| crystal | symmetry | experimental value | theory | cell volume per atom [A^3/atom] |
|---|---|---|---|---|
| Hg₂MnF₆ | P2₁/c | - | r2SCAN+U+rVV10 | 13 |
| Sc₂Mn₃Ru | P6₃/mmc | - | PBEsol | 14 |
| GaP₃N₆ | P-1 | - | r2SCAN+rVV10 | 11 |
| GeMoSe₅ | P-1 | - | r2SCAN+rVV10 | 26 |
| Zn₃Fe₂SiS₈ | P2₁ | - | r2SCAN | 20 |
| lithium aluminum chloride (LiAlCl₄) | I-4 | LiAlCl4 (P21/c): volume 24.63 Å³/atom (diffraction) | r2SCAN | 27 |
| MgMnTa₂Se₆ | P3 | - | r2SCAN+rVV10 | 22 |
| LaCo₂Al | Pmmn | - | r2SCAN | 20 |
| Li₂Nb₃O₃ | C2/m | - | r2SCAN | 12 |
| LuBi₃O₆ | R-3 | - | HSE06 | 17 |
| Hf2TiO5 | P-1 | - | r2SCAN+U | 12 |
| GaHf2O4 | Pmn21 | - | r2SCAN | 14 |